Computed values

Pt3Au6ZnHg2 [Cmm2, no. 35], +2% biaxial strain in the (100) plane; r2SCAN (remark: without LO-TO splitting); top optical phonon 174 cm-1
Mg3Hf4Zr2 [P-1, no. 2]; PET-OMAD-S (machine-learned potential); shear modulus (Hill average) 30.44 GPa; Young's modulus (Hill average) 79.17 GPa; highest zone-centre vibration of the computed cell 223.1 cm⁻¹; energy of mixing from MgZr2 and MgHf2 in the R-3m structure -1.161 meV/atom; Poisson's ratio (Hill average) 0.300; longitudinal speed of sound in a polycrystal 3.639 km/s
Cs3TlF4 [R3m, no. 160], -2% biaxial strain in the (0001) plane; PBEsol; theoretical band gap 4.00 eV
SrBi2O6 [P-31m]; LDA; volume 15.4 Å³/atom; vs measured: volume = 15.77 Å³/atom (diffraction)